Computed values

According to r2SCAN with HSE06 band edges, substitutional Sm on the Dy site in Dy₂OS₂ in Pnma (Wyckoff 4c, x = 0.04, y = 0.25, z = 0.21) has a non-4f unpaired-electron count for net charge +1 of 1 and a non-4f unpaired-electron count for net charge 0 of 0.00. At the r2SCAN+rVV10 level, a (0001) slab of 2H-WS₂ in P6₃/mmc (S-terminated, with W beneath, from the bulk band edges) shows an E_vac − E_CBM of 4.08 eV. In the lab, WS2 (R3m) shows an electron affinity of 3.62 eV (film, 1 layer, inverse photoemission with UPS).